Calculated properties

Task: estimate the DFT-r2SCAN result for ScCo6Ge4Si2 (P6/mmm, no. 191).
Answer: average volume per atom 12 Å^3/atom

Q: What does r²SCAN+rVV10 give for Ca4BiSbS (Cmcm, no. 63)?
A: The average volume per atom is 31 Å^3/atom.

Task: estimate the r²SCAN+U result for RbUGeO5 (C2/c, no. 15).
Answer: average volume per atom 17 Å^3/atom

Q: What does DFT-r2SCAN give for HfTi6Sn (Amm2, no. 38)?
A: The average volume per atom is 18 Å^3/atom.

Task: estimate the DFT-r2SCAN result for ZrCoGa (P-62m, no. 189).
Answer: average volume per atom 15 Å^3/atom

Q: What does DFT-r2SCAN give for KCd2GaO4 (I-42m, no. 121)?
A: The average volume per atom is 15 Å^3/atom.

Task: estimate the r²SCAN+U result for Ca2Mo3O8 (P63mc, no. 186).
Answer: average volume per atom 14 Å^3/atom

Q: What does r²SCAN+U give for LaEuCuO4 (I4mm, no. 107)?
A: The average volume per atom is 14 Å^3/atom.

Task: estimate the DFT-r2SCAN result for CaPdCu2Ga4 (R-3m, no. 166).
Answer: average volume per atom 17 Å^3/atom

Q: What does DFT-r2SCAN give for MoFe2B (Cmcm)?
A: The average volume per atom is 11 Å^3/atom.

Q: What does DFT-r2SCAN give for Co2IrSb6 (P-31m, no. 162)?
A: The average volume per atom is 22 Å^3/atom.

Task: estimate the r²SCAN+rVV10 result for C10H24N2NiO6 (C2).
Answer: average volume per atom 9 Å^3/atom
Experiment gives C10H24N2NiO6 (C2) a volume of 8.98 Å³/atom (293 K, diffraction).